First-principles data

With DFT-PBEsol, we obtain for monoclinic KTlTeSe4 (Cm) (biaxially strained by +2.4% in the (001) plane, cell otherwise fixed) a computed smallest direct gap of 0.713 eV.

With TASK, we obtain for Th2NPO (P3m1) a computed smallest direct gap of 2.354 eV.

Calculations on Al2NP (Pmn21) (-2% biaxial strain in the (001) plane) with BLYP yield a computed smallest direct gap of 0.455 eV.

Calculations on monoclinic Au2ZnSiS2Te2 (C2) with DFT-PBEsol yield a computed smallest direct gap of 1.167 eV.

Calculations on ilmenite-type ZnGeO3 with DFT-HSE06 yield a computed smallest direct gap of 4.632 eV.

With DFT-r2SCAN, we obtain for orthorhombic CaO2 (Immm) (biaxially strained by -2.25% in the (100) plane, cell otherwise fixed) a computed smallest direct gap of 3.001 eV.

Calculations on monoclinic CuAl2Se3I (Cm) with B3PW91 yield a computed smallest direct gap of 2.724 eV.

With DFT-r2SCAN, we obtain for LiAlH2 (Cmcm) a computed smallest direct gap of 0.380 eV.

Calculations on LiTiPtIn (F-43m) with HSEsol yield a computed smallest direct gap of 1.924 eV.

Calculations on monoclinic InGa2Te2Se (Cm) with HISS+SOC yield a computed smallest direct gap of 1.978 eV.

Calculations on tetragonal MgCd2HgTe4 (P-42m) (external pressure of 4 GPa) with DFT-HSE06 yield a computed smallest direct gap of 1.694 eV.

Calculations on triclinic BaAg2SiS3Se (P1) with DFT-HSE06 yield a computed smallest direct gap of 2.103 eV.

Calculations on monoclinic HfZrPtS6 (Cm) with TASK yield a computed smallest direct gap of 1.918 eV.

With CAM-B3LYP, we obtain for triclinic BaAg2GeSSe3 (P1) (uniaxial [100] strain of +2%, laterally clamped) a computed smallest direct gap of 4.159 eV.

Experiment gives SiO2 (P42/mnm) an optical gap of 8.75 eV (single crystal, 290 K, optical absorption threshold). With DFT-HSE06, we obtain for β-cristobalite SiO2 (I-42d) a computed smallest direct gap of 7.593 eV.

With DFT-PBEsol, we obtain for tetragonal Mg5CdO6 (P4/mmm) (lattice parameters set to Mg5ZnO6 values) a computed smallest direct gap of 3.458 eV.